When MnS2 (Pa-3) is measured, a = 6.095 Å (pyrite).
Task: estimate the BEEF-vdW result for hauerite (MnS2) in Pa-3.
Answer: a 6.109 Å

Q: What does revPBE+D3 give for Na6Si3OS8 in #14?
A: The a is 6.659 Å, the lattice parameter b is 14.146 Å, the lattice parameter c is 17.065 Å and the β is 113.01 °.

In the lab, Nd2Zr2O7 (Fd-3m) shows a = 10.648 Å (pyrochlore).
Q: What does vdW-DF3-opt2 give for pyrochlore neodymium zirconate?
A: The a is 10.693 Å.

As measured, NiP2 (C2/c) has a = 6.374, b = 5.616, c = 5.629 Å (single crystal, 100 K, single-crystal X-ray diffraction, on the paper's own axes).
Q: What does PBEsol give for monoclinic nickel diphosphide in #15?
A: The a is 6.329 Å, the lattice parameter b is 5.565 Å, the lattice parameter c is 5.576 Å and the β is 119.76 °.

Measurements on ZnGa2S4 (I-4) find a = 5.274, c = 10.44 Å (defect chalcopyrite, 298 K, structure uncertain).
Task: estimate the revTPSS result for defect chalcopyrite ZnGa2S4 in I-4.
Answer: a 5.316 Å and lattice parameter c 10.406 Å

When CdSe (P63mc) is measured, a = 4.298, c = 7.016 Å (wurtzite).
Q: What does revPBE give for wurtzite cadmium selenide in #186?
A: The a is 4.429 Å and the lattice parameter c is 7.226 Å.

Measurements on GaN (P63mc) find a = 3.189, c = 5.186 Å (wurtzite, quoted experimental value).
Task: estimate the PBEsol result for wurtzite GaN in P63mc.
Answer: a 3.187 Å and lattice parameter c 5.191 Å

In the lab, WTe2 (Pmn21) shows a = 3.496, b = 6.282, c = 14.073 Å (orthorhombic Td, earlier experimental lattice parameter, on the paper's own axes).
Task: estimate the MS2 result for WTe2 (tungsten telluride) in #31.
Answer: a 3.429 Å, lattice parameter b 6.251 Å and lattice parameter c 15.118 Å

Experiment gives Sc2Al (P63/mmc) a = 4.888, c = 6.166 Å (Ni2In type, powder, X-ray diffraction).
Q: What does HSE06+D3 give for Sc2Al in #194?
A: The a is 4.806 Å and the lattice parameter c is 6.047 Å.

When Mg(OH)2 (P-3m1) is measured, a = 3.147, c = 4.769 Å (brucite, 299 K, X-ray diffraction).
Q: What does vdW-DF3-opt2 give for brucite Mg(OH)2 in P-3m1?
A: The a is 3.158 Å and the lattice parameter c is 4.646 Å.

In experiments on RbH2PO4 (I-42d), a = 7.607, c = 7.299 Å (paraelectric tetragonal, 298 K, neutron diffraction).
Task: estimate the PBEsol result for RbH2PO4 in I-42d.
Answer: a 7.601 Å and lattice parameter c 7.220 Å

As measured, Na2Ga2GeS6 (Fdd2) has a = 12.405, b = 22.73, c = 7.274 Å (single crystal, 293 K, single-crystal X-ray diffraction, on the paper's own axes).
Task: estimate the PBE0 result for Na2Ga2GeS6 in #43.
Answer: a 12.560 Å, lattice parameter b 22.744 Å and lattice parameter c 7.412 Å

Experiment gives Ta2Al (P42/mnm) a = 9.828, c = 5.232 Å (Nb2Al type).
Task: estimate the OFR2 result for sigma-Ta2Al in P42/mnm.
Answer: a 9.853 Å and lattice parameter c 5.164 Å

Experimentally, Ba2CoWO6 (Fm-3m) has a = 8.103 Å (diffraction).
Task: estimate the PBE+U result for double perovskite Ba2CoWO6.
Answer: a 8.194 Å

When Ti2GeC (P63/mmc) is measured, a = 3.07, c = 12.93 Å (MAX phase).
Q: What does SCAN give for Ti2GeC MAX phase in P63/mmc?
A: The a is 3.073 Å and the lattice parameter c is 12.875 Å.

As measured, LuCo3 (R-3m) has a = 4.955, c = 24.101 Å (PuNi3 type, X-ray diffraction).
Q: What does HSEsol give for LuCo3 in #166?
A: The a is 5.038 Å and the lattice parameter c is 23.409 Å.